DFT results

We ran DFT-PBEsol on ordered In0.6Ga0.4N (C2/m, No. 12) and found that its mass density is 8.084 g/cc, its average nearest-neighbor distance is 2.143 Å, its lattice parameter a is 9.954 Å, its b-axis lattice constant is 4.530 Å, its lattice parameter c is 7.056 Å and its angle β between the conventional lattice vectors a and c is 134.3 deg.
We ran DFT-PBEsol on Pb3Na (Pm-3m, No. 221) and found that its mass density is 9.435 g/cc, its average nearest-neighbor distance is 3.423 Å, its lattice parameter a is 4.841 Å and its ⟨d⟩ from the Na site to its 12 NNs is 3.423 Å. In the lab, it shows a = 4.884 Å (AuCu3 I type (L1_2)).
We ran DFT (LDA) on InScSe3 (P63/mmc) and found that its mass density is 5.163 g/cc, its average nearest-neighbor distance is 2.622 Å, its lattice parameter a is 4.273 Å, its lattice parameter c is 16.14 Å and its mean first-shell distance ⟨R⟩ for the Se site is 2.695 Å.
When CdSnS2 (R-3m, No. 166) is calculated with DFT-PBEsol, the mass density is 5.624 g/cc, the average nearest-neighbor distance is 2.763 Å, the lattice parameter a is 3.975 Å, the lattice parameter c is 19.11 Å and the ⟨d⟩ from the Sn site to its 6 NNs is 2.859 Å.
When Zn3S2Se (Cm, No. 8) (Cm ordering) is calculated with DFT (LDA), the mass density is 4.782 g/cc, the average nearest-neighbor distance is 2.313 Å, the lattice parameter a is 6.607 Å, the b-axis lattice constant is 11.44 Å, the lattice parameter c is 6.609 Å and the angle β between the conventional lattice vectors a and c is 109.5 deg.
When SbB5N6 (R32) is calculated with PBE+D3(BJ), the mass density is 3.447 g/cc, the average nearest-neighbor distance is 1.528 Å, the lattice parameter a is 4.686 Å, the lattice parameter c is 19.74 Å and the ⟨d⟩ from the Sb site to its 3 NNs is 2.072 Å.
We ran DFT (r2SCAN) on CdRbBr3 (P63/mmc, No. 194) and found that its mass density is 4.290 g/cc, its average nearest-neighbor distance is 2.990 Å, its lattice parameter a is 7.619 Å, its lattice parameter c is 6.740 Å and its shortest distance between cadmium and a neighbouring atom is 2.785 Å. In the lab, CdRbBr3 (NH4CdCl3 type, Pnma) shows a density of 4.68 g/cm³.
When Pb3SnC4 (P3m1, No. 156) is calculated with DFT-PBEsol, the mass density is 9.270 g/cc, the average nearest-neighbor distance is 2.238 Å, the lattice parameter a is 3.677 Å, the lattice parameter c is 12.06 Å and the ⟨d⟩ from the Pb site to its 4 NNs is 2.269 Å.
We ran DFT (LDA) on CoCrAs (P4/nmm, No. 129) and found that its mass density is 8.561 g/cc, its average nearest-neighbor distance is 2.335 Å, its lattice parameter a is 3.513 Å, its lattice parameter c is 5.841 Å and its ⟨d⟩ from the Cr site to its 9 NNs is 2.553 Å.
When Ga2AlAg3S3Se3 (Cm, No. 8) is calculated with r²SCAN+D3(BJ), the mass density is 5.134 g/cc, the average nearest-neighbor distance is 2.365 Å, the lattice parameter a is 6.666 Å, the b-axis lattice constant is 10.17 Å, the lattice parameter c is 8.300 Å and the angle β between the conventional lattice vectors a and c is 108.9 deg.
We ran DFT-PBE on Pb3C2Ge (P3m1) and found that its mass density is 8.406 g/cc, its average nearest-neighbor distance is 2.400 Å, its lattice parameter a is 3.980 Å, its lattice parameter c is 10.34 Å and its mean first-shell distance ⟨R⟩ for the Pb site is 2.384 Å.
We ran DFT (r2SCAN) on H4MgO2Cl2 (C2/m) and found that its mass density is 1.960 g/cc, its average nearest-neighbor distance is 1.364 Å, its lattice parameter c is 3.639 Å and its ⟨d⟩ from the Mg site to its 2 NNs is 2.015 Å. In experiments on H4MgO2Cl2 (C2/m), a = 7.389, b = 8.55, c = 3.649 Å (powder, on the paper's own axes).
We ran DFT-PBEsol on TiZn2 (Fd-3m) and found that its mass density is 6.845 g/cc, its average nearest-neighbor distance is 2.627 Å, its lattice parameter a is 7.025 Å and its ⟨d⟩ from the Ti site to its 16 NNs is 2.945 Å.
We ran DFT-PBE on AgRuWTi (P4mm, No. 99) and found that its mass density is 11.26 g/cc, its average nearest-neighbor distance is 2.692 Å, its lattice parameter a is 3.106 Å, its lattice parameter c is 6.737 Å and its ⟨d⟩ from the Ag site to its 14 NNs is 3.000 Å.
When W2S3Se (P-6m2) (P-6m2 order with 15% unlike pairs) is calculated with PBE+D3(BJ), the mass density is 8.350 g/cc, the average nearest-neighbor distance is 2.440 Å, the lattice parameter a is 3.183 Å and the lattice parameter c is 24.60 Å.
We ran DFT-PBE on CuRuCo2 (P-6m2, No. 187) and found that its mass density is 9.760 g/cc, its average nearest-neighbor distance is 2.534 Å, its lattice parameter a is 2.599 Å, its lattice parameter c is 8.215 Å and its ⟨d⟩ from the Ru site to its 12 NNs is 2.562 Å.
When InBN2 (P3m1, No. 156) is calculated with r²SCAN+rVV10, the mass density is 4.923 g/cc, the average nearest-neighbor distance is 1.885 Å, the lattice parameter a is 2.694 Å, the lattice parameter c is 8.245 Å and the ⟨d⟩ from the In site to its 3 NNs is 2.215 Å.
When ZnCl2 (R-3m, No. 166) is calculated with PBE+D3(BJ), the mass density is 3.549 g/cc, the average nearest-neighbor distance is 2.469 Å, the lattice parameter a is 3.554 Å, the lattice parameter c is 17.48 Å and the ⟨d⟩ from the Zn site to its 6 NNs is 2.469 Å. In experiments on ZnCl2 (tetragonal), the density is 2.907 g/cm³.
When ordered Na0.75Rb0.25F (Cmmm, No. 65) is calculated with DFT-PBE, the mass density is 3.037 g/cc, the average nearest-neighbor distance is 2.431 Å, the lattice parameter a is 7.129 Å, the b-axis lattice constant is 10.05 Å, the lattice parameter c is 3.516 Å and the ⟨d⟩ from the Na site to its 6 NNs is 2.460 Å.
When GaBiCu2O4 (P-3m1, No. 164) is calculated with DFT (r2SCAN), the mass density is 7.086 g/cc, the average nearest-neighbor distance is 1.926 Å, the lattice parameter a is 3.264 Å, the lattice parameter c is 11.93 Å and the ⟨d⟩ from the Cu site to its 2 NNs is 1.831 Å.
We ran DFT-PBEsol on CuAl2-type NiTa2 and found that its mass density is 15.30 g/cc, its average nearest-neighbor distance is 2.543 Å, its lattice parameter a is 6.161 Å, its lattice parameter c is 4.808 Å and its ⟨d⟩ from the Ta site to its 15 NNs is 2.966 Å. In the lab, it shows a = 6.216, c = 4.872 Å (diffraction).
When CuTlO (P4322, No. 95) is calculated with DFT (r2SCAN), the mass density is 7.623 g/cc, the average nearest-neighbor distance is 2.069 Å, the lattice parameter a is 5.267 Å, the lattice parameter c is 8.919 Å and the ⟨d⟩ from the Tl site to its 2 NNs is 2.617 Å.
When Al2SiO5 (Cmcm, No. 63) is calculated with DFT-PBE, the mass density is 3.531 g/cc, the average nearest-neighbor distance is 1.795 Å, the lattice parameter a is 3.574 Å, the b-axis lattice constant is 9.296 Å, the lattice parameter c is 9.175 Å and the shortest distance between aluminum and a neighbouring atom is 1.831 Å. When Al2SiO5 (β) is measured, the density is 3.25 g/cm³.
When InAl2YN4 (I-4m2, No. 119) is calculated with DFT-PBEsol, the mass density is 5.851 g/cc, the average nearest-neighbor distance is 2.033 Å, the lattice parameter a is 4.559 Å, the lattice parameter c is 8.569 Å and the ⟨d⟩ from the Al site to its 6 NNs is 2.174 Å.